We ran AM05 on BaTa2P2 (I4/mmm) and found that its density of states within about 0.2 eV of the Fermi level is 0.407 states/eV per atom. When CdZr2N (R-3m) (on the lattice of MgZr2N) is calculated with DFT (LDA), the density of states within about 0.2 eV of the Fermi level is 0.661 states/eV per atom and the mean Fermi velocity is 3.605 10⁵ m/s. When NiCoGe2Si2 (R3m) is calculated with DFT (r2SCAN), the density of states within about 0.2 eV of the Fermi level is 0.190 states/eV per atom, the Drude plasma energy (mean over directions) is 5.360 eV, the Drude plasma energy (in the basal plane) is 5.400 eV, the Drude plasma energy (along c) is 5.281 eV, the resistivity times mean free path, ρλ (mean over directions) is 16.18 10⁻¹⁶ Ω m² and the resistivity times mean free path, ρλ (in the basal plane) is 15.98 10⁻¹⁶ Ω m². We ran AM05 on BaNi3Li2 (P6/mmm) (on the lattice of BaNi3Zn2) and found that its density of states within about 0.2 eV of the Fermi level is 0.432 states/eV per atom and its largest spin moment on one atom is 0.000 μB. We ran GFN1-xTB (tight binding) on Ge3Si2C (P3m1) (+1% biaxial strain in the (10-10) plane, other dimensions held) and found that its density of states within about 0.2 eV of the Fermi level is 0.136 states/eV per atom, its energy relative to the unstrained cell is 2.311 meV/atom and its mean in-plane stress, positive in tension is 1.868 GPa. When Ca3In2Sn (Cmmm) is calculated with rev-vdW-DF2 (remark: doubtful), the density of states within about 0.2 eV of the Fermi level is 0.398 states/eV per atom. We ran MS1 on SrPdSn2Si (I4mm) and found that its density of states within about 0.2 eV of the Fermi level is 0.302 states/eV per atom. We ran DFT (PBEsol) on In2AlAs3 (Cm) and found that its density of states within about 0.2 eV of the Fermi level is 0.390 states/eV per atom. When 2H-gold (+0.5% uniaxial strain along [11-20]) is calculated with DFT (r2SCAN), the density of states within about 0.2 eV of the Fermi level is 0.279 states/eV per atom and the mean Fermi velocity is 13.98 10⁵ m/s. When SrZnSi (P63/mmc) is calculated with SCAN, the density of states within about 0.2 eV of the Fermi level is 0.211 states/eV per atom. We ran LDA (VWN) on hexagonal close-packed titanium (-1.2% biaxial strain in the (10-10) plane) and found that its density of states within about 0.2 eV of the Fermi level is 1.220 states/eV per atom and its mean Fermi velocity is 2.559 10⁵ m/s. We ran DFT (PBEsol) on HfIrCu (Cmcm) (-1.5% biaxial strain in the (010) plane) and found that its density of states within about 0.2 eV of the Fermi level is 0.530 states/eV per atom, its energy relative to the unstrained cell is 6.718 meV/atom and its mean in-plane stress, positive in tension is -4.706 GPa. When Heusler TiCo2Sn (Fm-3m) is calculated with DFT (r2SCAN), the density of states within about 0.2 eV of the Fermi level is 0.216 states/eV per atom, the mean Fermi velocity is 4.465 10⁵ m/s, the spin polarisation near the Fermi level is 98.71 % and the largest spin moment on one atom is 1.241 μB. Experiment gives it an ordered moment of 1.03 μB (for Co, Moment per Co). We ran DFT (r2SCAN) on beta1-Cu3Al (+1.5% uniaxial strain along [111]) and found that its density of states within about 0.2 eV of the Fermi level is 0.257 states/eV per atom, its mean Fermi velocity is 12.16 10⁵ m/s, its energy relative to the unstrained cell is 2.299 meV/atom and its uniaxial stress, positive in tension is 4.030 GPa. When ZrPd2In (Fm-3m) is calculated with MS-B86bl, the density of states within about 0.2 eV of the Fermi level is 0.655 states/eV per atom and the mean Fermi velocity is 4.170 10⁵ m/s. We ran hybrid DFT (HSE06) on Pd4InGaAl4 (C2/m) and found that its density of states within about 0.2 eV of the Fermi level is 0.217 states/eV per atom.